DFT results

Within diffusion Monte Carlo on cohesion (with LDA's fixed nodes), Be3As2 in P42/nmc is found to have an E_coh (DMC) of 3.33 eV per atom.
Cu2Sb-type MnAlGe was studied in r2SCAN+rVV10, where its cell volume per atom equals 14.7 Å3/atom. Experimentally, it has a volume of 15.15 Å³/atom (diffraction).
LaCuSn in P63/mmc was studied in r²SCAN, where its compression modulus equals 71 GPa.
Mn2FeCl6 in Pbcn was studied in r2SCAN+U+rVV10, where its formation energy per atom equals -1.48 eV per atom.